Crystal  Symmetry  lab value  Method  Result
tetragonal Mg2AsH  P4/mmm, tetragonal  -  PW91  C33 153.9 GPa; C44 24.26 GPa; ν (Hill average) 0.232; polycrystalline longitudinal sound velocity 5.951 km/s; transverse sound velocity vt of the polycrystalline aggregate 3.514 km/s; Debye temperature ΘD from the average sound velocity 455.7 K
trigonal Mo7WN8  P3m1, trigonal  -  PBEsol  C33 774.0 GPa; C44 290.8 GPa; ν (Hill average) 0.245; polycrystalline longitudinal sound velocity 8.118 km/s; transverse sound velocity vt of the polycrystalline aggregate 4.716 km/s; Debye temperature ΘD from the average sound velocity 726.8 K
tetragonal Bi2O2Se (bismuth oxyselenide)  I4/mmm, tetragonal  Poisson's ratio = 0.36, longitudinal speed of sound = 3541 m/s, or 3.541 km/s, transverse speed of sound = 1637 m/s, or 1.637 km/s  PBEsol  C33 126.3 GPa; C44 19.11 GPa; ν (Hill average) 0.325; polycrystalline longitudinal sound velocity 3.727 km/s; transverse sound velocity vt of the polycrystalline aggregate 1.898 km/s; Debye temperature ΘD from the average sound velocity 240.6 K
WZ aluminum arsenide  -  AlAs (F-43m): longitudinal speed of sound = 5.7 km/s (approximate, derived from GaAs/AlAs superlattice line frequencies with elastic model, along growth axis, Raman folded acoustic phonons); AlAs (sphalerite, F-43m): microindentation hardness = 5 GPa (50 g load); AlAs (zincblende, F-43m): Poisson's ratio = 0.26  r2SCAN  C33 162.6 GPa; C44 36.07 GPa; ν (Hill average) 0.259; estimated Vickers hardness (empirical correlation) 6.645 GPa; polycrystalline longitudinal sound velocity 6.048 km/s; transverse sound velocity vt of the polycrystalline aggregate 3.449 km/s
rhombohedral In2PSb  R3m, rhombohedral  -  PBEsol  C33 98.65 GPa; C44 21.20 GPa
rhombohedral ZnMgO2  R3m, rhombohedral  -  PBEsol  C33 223.6 GPa; C44 36.23 GPa
β-gallium(II) sulfide  -  C33 = 36.4 GPa (β, neutron scattering), C44 = 8.1 GPa (β, single crystal, Brillouin scattering)  PBE+D3(BJ)  C33 38.84 GPa; C44 9.66 GPa; ν (Hill average) 0.242
TaWMo2S8  P3m1  -  GFN1-xTB (tight binding)  C33 88.94 GPa; C44 7.13 GPa
trigonal AgK2I3  P-3m1, trigonal  -  PBEsol  C33 28.82 GPa; C44 10.91 GPa; ν (Hill average) 0.398
CdI2-type hafnium disulfide  -  -  PBE+D3(BJ)  C33 43.18 GPa; C44 12.07 GPa; ν (Hill average) 0.209
tetragonal YGe2NbO8  I-4, tetragonal  -  PBE  C33 232.4 GPa; C44 47.04 GPa; ν (Hill average) 0.332; polycrystalline longitudinal sound velocity 6.878 km/s; transverse sound velocity vt of the polycrystalline aggregate 3.447 km/s; Debye temperature ΘD from the average sound velocity 517.4 K
h-boron nitride  P63/mmc, hexagonal  C33 = 27.6 GPa (hexagonal layered, Brillouin scattering), C44 = 7.7 GPa (hexagonal layered, inelastic x-ray scattering)  rev-vdW-DF2  C33 36.21 GPa; C44 3.93 GPa